We ran r2SCAN on CsNaZn3O4 [Cm] and found that its energy separation between the two highest valence bands is 0.02 eV.
When TiTaWRu [P4mm] is calculated with r2SCAN, the minimum Ti–Ru interatomic distance is 2.72 Å, the minimum Ta–Ru interatomic distance is 2.73 Å and the minimum Ti–W interatomic distance is 2.73 Å.
When Gd2Ge2O7 [P-1] is calculated with r2SCAN, the effective mass of holes at 18° to the ac-plane normal is 6.0 m_e and the effective mass of holes at 16° to the a-axis is 9.8 m_e.
When Y<sub>12</sub>Zn<sub>6</sub>Sn [Im-3] is calculated with r2SCAN, the atomic volume is 26.6 A^3/atom.
When Ba2CoTaO6 [Immm] is calculated with r²SCAN+U, the magnitude of C<sub>Q</sub>(Co) is 199 MHz, the highest-frequency Co NQR line is 42.3 MHz, the Ta-site V<sub>zz</sub> is -5.78 ×10²¹ V/m², the quadrupole asymmetry parameter for tantalum is 0.15, the magnitude of C<sub>Q</sub>(Ta) is 443 MHz and the highest-frequency Ta NQR line is 94.8 MHz.
We ran r2SCAN on Ag<sub>3</sub>SCl [P2<sub>1</sub>] and found that its minimum Ag–S interatomic distance is 2.46 Å and its minimum Ag–Cl interatomic distance is 2.50 Å.
When ZnHf(SO<sub>4</sub>)<sub>3</sub> [R3c] is calculated with r2SCAN, the E<sub>hull</sub> is 0.0 meV per atom, the cohesive energy (E<sub>coh</sub>) is 4.88 eV atom⁻¹, the crystallographic density D<sub>x</sub> is 3.56 g/cm^3 and the E<sub>form</sub> (SOC) is -1.893 eV atom⁻¹.
When Rb2Sr(SeO3)2 [R-3m] is calculated with r2SCAN, the magnitude of C<sub>Q</sub>(O) is 8.39 MHz and the highest-frequency O NQR line is 2.51 MHz.
When Mg<sub>2</sub>Ni<sub>9</sub>P<sub>3</sub> [C2/c] is calculated with r2SCAN, the Ni 3d partial density of states at the Fermi level per eV per Ni atom is 0.61 and the P 3p partial density of states at the Fermi level per eV per P atom is 0.35.
When Ni<sub>3</sub>Al<sub>2</sub>B<sub>2</sub> [Cmmm] is calculated with r2SCAN, the Ni 3d partial density of states at the Fermi level per eV per Ni atom is 0.32, the Al 3p partial density of states at the Fermi level per eV per Al atom is 0.19 and the B 2p partial density of states at the Fermi level per eV per B atom is 0.16.
When KAu<sub>2</sub>O<sub>4</sub> [I4<sub>1</sub>/a] is calculated with r2SCAN, the n(K 3p) per atom summed over filled states is 6.0, the occupied K 3p band center relative to the Fermi level is -11.54 eV, the n(Au 5d) per atom summed over filled states is 8.6, the occupied Au 5d band center relative to the Fermi level is -4.40 eV, the n(O 2p) per atom summed over filled states is 4.9 and the occupied O 2p band center relative to the Fermi level is -3.03 eV.
We ran r2SCAN on MgPt2Al5 [Immm] and found that its ε<sub>2</sub>^inter(3 eV) is 12 and its ε<sub>2</sub>^inter(5 eV) is 7.4.
When cubic perovskite SrPdH<sub>3</sub> is calculated with r2SCAN, the CIELAB lightness L* is 65, the colour parameter a* is 53, the CIE b* is 36 and the C*<sub>ab</sub> is 64.
We ran GW (G0W0 from r²SCAN) on wolframite-type magnesium tungstate [P2/c] and found that its calculated min. direct gap is 5.44 eV, its quasiparticle renormalization factor Z at the VBM is 0.76, its Z factor at the conduction band edge is 0.80, its calculated band gap including spin-orbit coupling is 5.39 eV and its calculated direct gap E<sub>g</sub>,dir with spin-orbit coupling included is 5.42 eV. Experimentally, it has a band gap of 4.06 eV (wolframite, monoclinic) and a band gap of 4.06 eV (wolframite, direct, optical absorption).
We ran r²SCAN+rVV10 on CsTbZnSe3 [Cmcm] and found that its selenium 4p band centre (filled states only, valence band top at zero) is -1.77 eV.
We ran r2SCAN on La<sub>2</sub>Zr<sub>3</sub>Ge<sub>4</sub> [P2<sub>1</sub>/c] and found that its La 5d partial density of states at the Fermi level per eV per La atom is 0.71, its La 4f partial density of states at the Fermi level per eV per La atom is 0.071, its Zr 4d partial density of states at the Fermi level per eV per Zr atom is 1.04, its Ge 4s partial density of states at the Fermi level per eV per Ge atom is 0.009 and its Ge 4p partial density of states at the Fermi level per eV per Ge atom is 0.12.
When K<sub>2</sub>YbCuCl<sub>6</sub> [Fm-3m] is calculated with r²SCAN+rVV10, the calculated bandgap energy is 0.00 eV.
When SrPd<sub>4</sub>Sn<sub>4</sub> [I4/m] is calculated with r2SCAN, the atomic volume is 23.7 A^3/atom.
When BiInO3 [R-3] is calculated with r2SCAN, the energy separation between the two highest valence bands is 0.00 eV.
When TiVMo<sub>2</sub>O<sub>6</sub> [R3] is calculated with r²SCAN+U, the pressure coefficient of the band gap dE_g/dP is -8.4 meV/GPa, the calculated V(dE_g/dV) is 1.63 eV, the calculated volume deformation potential of the minimum direct band gap is 2.01 eV, the log-log slope of magnetic moment versus volume is 0.41 and the bulk modulus B is 194 GPa.
We ran r2SCAN on ScIrZn [Cmcm] and found that its n(Sc 3d) per atom summed over filled states is 1.9, its occupied Sc 3d band center relative to the Fermi level is -2.17 eV, its n(Ir 5d) per atom summed over filled states is 8.4, its occupied Ir 5d band center relative to the Fermi level is -2.54 eV, its n(Zn 3d) per atom summed over filled states is 9.9 and its occupied Zn 3d band center relative to the Fermi level is -7.39 eV.
When PbZnCoF<sub>6</sub> [P-31c] is calculated with r²SCAN+U, the conduction-band effective mass is 12.00 m_e.
When C<sub>15</sub>H<sub>16</sub>ClNO<sub>2</sub>S [P-1] is calculated with r²SCAN+rVV10, the formation energy from the elements is -0.16 eV atom⁻¹.
When YMgPd<sub>2</sub>As<sub>2</sub> [P6<sub>3</sub>/mmc] is calculated with r2SCAN, the ε<sub>2</sub>^inter(0.5 eV) is 26, the ε<sub>2</sub>^inter(0.75 eV) is 16, the ε<sub>2</sub>^inter(1 eV) is 9.3, the ε<sub>2</sub>^inter(1.25 eV) is 6.8, the ε<sub>2</sub>^inter(1.5 eV) is 7.8 and the ε<sub>2</sub>^inter(2 eV) is 9.7.
When LaGaGe<sub>2</sub> [P4/mmm] is calculated with r2SCAN, the real part of the relative permittivity at 633 nm is -23 and the absorptive part ε<sub>2</sub> of the complex permittivity for 633 nm light is 20.
When TiO(SO<sub>4</sub>) (titanyl sulfate) [Pnma] is calculated with r2SCAN, the magnitude of C<sub>Q</sub>(S) is 1.63 MHz and the highest-frequency S NQR line is 0.910 MHz.
We ran r2SCAN on Pd<sub>6</sub>Zn<sub>5</sub>Al [Immm] and found that its formation energy from the elements is -0.65 eV atom⁻¹.
We ran r²SCAN shifted to the HSE06 gap on Ca2CuRh3O8 [Cm] and found that its long-wavelength refractive index is 3.18, its ε<sub>inf</sub> is 10.1, its n(589 nm) is 1.90, its optical birefringence (λ → ∞) is 1.065, its birefringence Δn at 589 nm is 0.671 and its photon energy at which the direct absorption coefficient reaches 1 μm⁻¹ is 0.86 eV.
When BaSr<sub>2</sub>As<sub>4</sub> [Fdd2] is calculated with r²SCAN+rVV10, the pressure coefficient of the band gap dE_g/dP is -22.0 meV/GPa, the calculated V(dE_g/dV) is 0.87 eV, the calculated volume deformation potential of the minimum direct band gap is 0.90 eV and the bulk modulus B is 39.6 GPa.
When BaCaVF<sub>7</sub> [P2<sub>1</sub>/c] is calculated with r²SCAN+U, the pressure coefficient of the band gap dE_g/dP is -1.9 meV/GPa, the calculated V(dE_g/dV) is 0.11 eV, the calculated volume deformation potential of the minimum direct band gap is 0.11 eV, the log-log slope of magnetic moment versus volume is 0.01 and the bulk modulus B is 56.4 GPa.
When Nb<sub>2</sub>Rh<sub>9</sub>Ga [P4/mmm] is calculated with r2SCAN, the σ<sub>abs</sub>/V for a small spherical nanoparticle in water at λ = 400–700 nm is 7.1 μm²/μm³ and the σ<sub>abs</sub>/V for a small spherical nanoparticle in water at λ = 700–1350 nm is 2.9 μm²/μm³.
We ran r²SCAN+rVV10 on CuC8H16S4Br [I4] and found that its atomic volume is 10.1 A^3/atom. Experimentally, it has a volume of 10.49 Å³/atom (150 K, diffraction).